Calculated properties

| Crystal | Space group | Case | Theory | Result | experimental value |
|---|---|---|---|---|---|
| ZrO2 | P42/nmc | - | DFT (r2SCAN) | shear modulus (Hill average) 71.11 GPa; Young's modulus (Hill average) 189.6 GPa; elastic constant C11 375.9 GPa; elastic constant C12 228.6 GPa; elastic constant C13 64.48 GPa | Young's modulus 207 GPa (tetragonal, ceramic); ZrO2 (monoclinic, P21/c): shear modulus 96.5 GPa |
| rhombohedral SrSi2 | No. 166 | - | MACE-MPA-0 (machine-learned potential) | shear modulus (Hill average) 34.40 GPa; Young's modulus (Hill average) 85.85 GPa; elastic constant C11 113.5 GPa; elastic constant C12 44.16 GPa; elastic constant C13 20.52 GPa; elastic constant C33 114.8 GPa | - |
| orthorhombic Al2GaIn2P5 | No. 44 | - | PET-OMat-S (machine-learned potential) | shear modulus (Hill average) 40.16 GPa; Young's modulus (Hill average) 101.4 GPa | - |
| rhombohedral FeBiO3 | No. 161 | at 5 GPa | DFT (PBEsol) | shear modulus (Hill average) 44.71 GPa; Young's modulus (Hill average) 121.4 GPa; largest spin moment on one atom 3.319 μB; Poisson's ratio (Hill average) 0.357; longitudinal speed of sound in a polycrystal 4.746 km/s | FeBiO3 (R3c) at ambient pressure: ordered moment 3.8 μB (for Fe, approximate) |
| Ga8P5As3 | Pm | - | PET-OMat-S (machine-learned potential) | shear modulus (Hill average) 43.71 GPa; Young's modulus (Hill average) 107.9 GPa | - |
| hexagonal In3ClBr2 | No. 187 | - | PET-OMat-S (machine-learned potential) | shear modulus (Hill average) 3.44 GPa; Young's modulus (Hill average) 9.65 GPa; elastic constant C11 18.13 GPa; elastic constant C12 15.15 GPa; elastic constant C13 15.06 GPa; elastic constant C33 26.70 GPa | - |
| tetragonal Sn4Au2HfCa | No. 123 | - | PET-OMAD-S (machine-learned potential) | shear modulus (Hill average) 25.50 GPa; Young's modulus (Hill average) 68.71 GPa; elastic constant C11 99.66 GPa; elastic constant C12 73.83 GPa; elastic constant C13 54.90 GPa; elastic constant C33 109.4 GPa | - |
| rock-salt SnTe | No. 225 | - | PET-MAD-S 1.6 (machine-learned potential) | shear modulus (Hill average) 20.33 GPa; Young's modulus (Hill average) 51.76 GPa; elastic constant C11 100.7 GPa; elastic constant C12 6.63 GPa; elastic constant C44 10.67 GPa; Poisson's ratio (Hill average) 0.273 | shear modulus 20.8 GPa (isotropic average of measured elastic constants), Young's modulus 51.2 GPa (ultrasonic pulse echo), C11 112.5 GPa (298 K), C12 2.1 GPa (cubic, 293 K), C44 9.69 GPa (298 K), Poisson's ratio 0.267 (isotropic average of measured elastic constants) |
| cubic PbNaI3 | No. 221 | - | BLYP | shear modulus (Hill average) 4.57 GPa; Young's modulus (Hill average) 12.20 GPa; elastic constant C11 28.30 GPa; elastic constant C12 4.50 GPa; elastic constant C44 2.09 GPa | - |
| orthorhombic Ni2CoHf3P3 | No. 38 | - | PET-OMat-S (machine-learned potential) | shear modulus (Hill average) 72.63 GPa; Young's modulus (Hill average) 191.9 GPa | - |
| orthorhombic NiPtFe2 | No. 25 | - | PET-OMat-S (machine-learned potential) | shear modulus (Hill average) 68.34 GPa; Young's modulus (Hill average) 180.2 GPa; Poisson's ratio (Hill average) 0.318; longitudinal speed of sound in a polycrystal 4.632 km/s; transverse speed of sound in a polycrystal 2.393 km/s; elastic Debye temperature 341.7 K | - |
| cubic Co2RbKF6 | No. 225 | - | PET-OMat-S (machine-learned potential) | shear modulus (Hill average) 33.22 GPa; Young's modulus (Hill average) 85.74 GPa; Poisson's ratio (Hill average) 0.290; longitudinal speed of sound in a polycrystal 5.217 km/s; transverse speed of sound in a polycrystal 2.835 km/s; elastic Debye temperature 387.8 K | - |
| monoclinic CuTa | No. 12 | - | PET-OMat-S (machine-learned potential) | shear modulus (Hill average) 49.14 GPa; Young's modulus (Hill average) 135.1 GPa | - |
| trigonal Sn3S2Se | No. 164 | lattice parameters set to Pb3S2Se values | DFT (r2SCAN) | shear modulus (Hill average) 27.64 GPa; Young's modulus (Hill average) 67.20 GPa; elastic constant C11 73.86 GPa; elastic constant C12 19.63 GPa; elastic constant C13 24.98 GPa; elastic constant C33 67.39 GPa | - |
| orthorhombic In4P3As | No. 38 | - | DFT (PBEsol) | shear modulus (Hill average) 30.79 GPa; Young's modulus (Hill average) 79.59 GPa; Poisson's ratio (Hill average) 0.292; Vickers hardness (empirical estimate) 4.650 GPa; longitudinal speed of sound in a polycrystal 4.584 km/s | - |
| orthorhombic Al2GaB2As5 | No. 44 | - | MACE-MPA-0+D3(BJ) (machine-learned potential) | shear modulus (Hill average) 39.19 GPa; Young's modulus (Hill average) 102.7 GPa; Poisson's ratio (Hill average) 0.311; Vickers hardness (empirical estimate) 5.917 GPa; longitudinal speed of sound in a polycrystal 5.565 km/s; transverse speed of sound in a polycrystal 2.915 km/s | - |